Simulation summary

Crystal & Symmetry & System & experiment & Theory & Remark & Result \\
\hline
GaIrCaBa(11$\bar{2}$0) surface & No. 160 & 6.5 Å thick layer & - & LDA & - & work function φ 2.11 eV \\
AlGa$_4$N$_2$As$_3$(11$\bar{2}$0) surface & No. 160 & 3.7 Å thick layer & - & BEEF-vdW & doubtful: it includes the strain energy of another functional's geometry & surface energy 0.08 J m-2 \\
RuTi & - & (110)-cut slab, thickness ≈ 9 Å, Fe substituted for the outermost Ti & - & PBEsol & - & work function φ 4.77 eV \\
Sn$_2$SrCs$_2$S$_4$(110) surface & No. 12 & 7.9 Å thick layer & - & HLE16 & - & ionisation energy 4.79 eV \\
WTiP$_2$ & No. 164 & - & - & PBEsol & - & bulk modulus 198 GPa \\
Bi$_2$In$_3$Ba(110) surface & No. 12 & 10.6 Å thick layer & - & HSE06 & - & calculated energy gap 0.00 eV \\
scandium vanadate & No. 15 & germanium replacing vanadium, on 1 of 4 sublattice sites & undoped ScVO4 (I41/amd): optical gap 3.49 eV (77 K, lowest band of the luminescence excitation spectrum) & DD-r²SCANH & doubtful: a hybrid seldom loses a moment, so this one has probably kept a false state from its start & calculated max. energy gap near E$_F$ 3.544 eV; calculated highest occupied to lowest unoccupied eigenvalue gap 0.000 eV; cell spin magnetic moment 0.000 Bohr magnetons; largest local magnetic moment (spin contribution) 0.000 Bohr magnetons \\
ordered Mg$_{0.75}$Cd$_{0.25}$F$_2$ & No. 65 & neutral vacancy on the magnesium sublattice (site 2 of 2), cell size N$_{atoms}$ = 24 & - & WC & - & calculated max. energy gap near E$_F$ 5.216 eV; calculated highest occupied to lowest unoccupied eigenvalue gap 0.000 eV \\
GaHf$_2$C(11$\bar{2}$0) surface & No. 166 & 8.1 Å thick layer & - & HSE06 & - & calculated energy gap 0.00 eV \\
Ti$_3$C$_2$N(010) surface & No. 71 & 4.3 Å thick layer & - & PBEsol & - & surface energy 1.91 J m-2 \\
Zn$_4$Ni$_2$Y & - & (100)-cut slab, film thickness ~10 Å, plane indexed on the ordered lattice, Hg replacing the outermost Zn atoms & - & HSE06 & - & calculated energy gap 0.00 eV \\
SnPd$_4$BaP$_2$ & No. 123 & neutral phosphorus on the tin site, cell size N$_{atoms}$ = 32 & - & r2SCAN & - & electronic DOS in a window of about ±0.4 eV centered on the Fermi energy 0.548 states/eV per atom \\
RbKCdO2 & I4mm & (100) surface, 8.0 Å film & - & r2SCAN & - & calculated energy gap 1.66 eV \\
Nb2GeO6 & Cc & Bi substituting for Nb (site 2 of 2), 1 in 8 & - & HSE06 & - & calculated max. energy gap near E$_F$ 3.060 eV; calculated highest occupied to lowest unoccupied eigenvalue gap 3.060 eV \\
Sn$_2$In$_3$PtSr$_3$ & No. 157 & neutral tin on the indium site, 27 atoms per supercell, pure elements as reference & - & PBEsol & doubtful & ΔE$_f$ -0.10 eV \\
CdZn4S2Te3 & Cm & (010) surface, 6.2 Å film & - & r2SCAN & - & surface energy 0.36 J m-2 \\